Task: estimate the r2SCAN result for ErMn2Si2 (space group I4/mmm) (remark: 4f moments left out).
Answer: maximum local magnetic moment 2.35 Bohr magnetons, saturation magnetisation μ_0M_s 0.00 T, absolute spin polarisation at the Fermi level 0.00 % and energetic preference for ferromagnetism over the lowest-lying alternative ordering -31 meV per magnetic atom
In the lab, it shows an ordered moment of 8.9 μB (for Er, 1.8 K, neutron powder diffraction).

Q: What does r2SCAN give for Yb3Ni7B2 (space group P63/mmc)?
A: The mass per unit volume is 10.25 g/cm3, the energy above the lowest-energy combination of other phases is -41 meV/atom, the atomization energy per atom is 4.69 eV/atom and the density of states at the Fermi level is 1.18 per eV per atom.

Q: What does r2SCAN give for Li7Sr8Mg3Ga8Al14N31 (space group P1, No. 1)?
A: The mass per unit volume is 4.26 g/cm3 and the atomization energy per atom is 4.65 eV/atom.

Task: estimate the r2SCAN result for Hf2GaGe(111) surface (space group Pmma, No. 51).
Answer: vacuum work function 4.42 eV

Task: estimate the r2SCAN result for ScSnSbO6 (space group P4_2nm, No. 102).
Answer: modulus of rigidity 101 GPa and Young's modulus 259 GPa

Task: estimate the r2SCAN result for La2ThO5 (space group R-3m, No. 166).
Answer: ΔE_f -3.87 eV/atom

Q: What does HSE06 give for Ta2O5 (space group Fm-3m, No. 225)?
A: The theoretical smallest direct band-gap energy E_g,dir is 4.76 eV, the mass per unit volume is 6.54 g/cm3 and the energy above the lowest-energy combination of other phases is 22 meV/atom.
Measurements on Ta2O5 (Amm2) find a band gap of 4.0 eV (powder, diffuse reflectance). Measurements on Ta2O5 (phase not stated) find a density of 8.2 g/cm³ (printed as specific gravity).

Task: estimate the HSE06 result for TiGe2O6 (space group P42/mnm).
Answer: net magnetic moment μ 0.00 Bohr magnetons per atom

Q: What does r2SCAN give for Zn4Se3S (space group R3m)?
A: The bulk modulus B_0 is 68 GPa.

Task: estimate the PBEsol result for TaNb2O3(102) surface (space group P4/mmm, No. 123).
Answer: surface energy 2.23 J m-2

Task: estimate the r2SCAN result for Sc4AlN3(001) surface (space group Pmmn, No. 59).
Answer: surface energy 1.29 J m-2

Task: estimate the r2SCAN result for Ir3PdSi2(210) surface (space group P-4m2, No. 115).
Answer: vacuum work function 5.02 eV

Q: What does r²SCAN+rVV10 give for Sr2PaN3 (space group Fddd)?
A: The ΔE_f is -1.56 eV/atom.

Q: What does r2SCAN give for Zr3Ge2 (space group P4/mbm, No. 127)?
A: The ΔE_f is -0.89 eV/atom.

Q: What does r2SCAN give for Ca2SiSe4 (space group Pnma, No. 62)?
A: The atomic volume is 28.3 A^3/atom.

Task: estimate the r2SCAN result for Cu3AsS4 (space group I-42m).
Answer: ΔE_f -0.28 eV/atom
Measurements on Cu3AsS4 (phase not stated) find a formation enthalpy of -0.2231 eV/atom (298 K, EMF).